Simulation summary

Compound  Symmetry  Functional  Result  experiment
BaWO4  Cmcm, orthorhombic  DFT (r2SCAN)  bulk modulus 40 GPa  BaWO4 (scheelite, I41/a): bulk modulus = 52 GPa (300 K, powder x-ray diffraction under pressure)
CaRh2O4  Pnma, orthorhombic  hybrid DFT (HSE06)  volume 11 Å³/atom  volume = 10.48 Å³/atom (diffraction)
CsGeCl3  P63mc  HSEsol  calculated least direct gap 4.71 eV; density 3.00 g/cm³; energy above competing phases 30 meV/atom  CsGeCl3 (hexagonal): density = 3.15 g/cm³ (298 K)
La2Co2Ni2P3  I-4m2, tetragonal  DFT (r2SCAN)  density 6.89 g/cm³; energy above competing phases 98 meV/atom; cohesive energy 5.01 eV/atom; states at Fermi level 0.32 per eV per atom  -
YRhPt2  P4/mmm  DFT (r2SCAN)  net moment 0.0 μB/atom  -
NaFeCrF6  P1, triclinic  DFT (PBE)  volume 13 Å³/atom  -
CrNbF6  P-1, triclinic  r2SCAN+U  density 3.72 g/cm³  -
La3EuIr2Si6  P6/mmm, hexagonal  DFT (r2SCAN)  net moment 0.0 μB/atom  -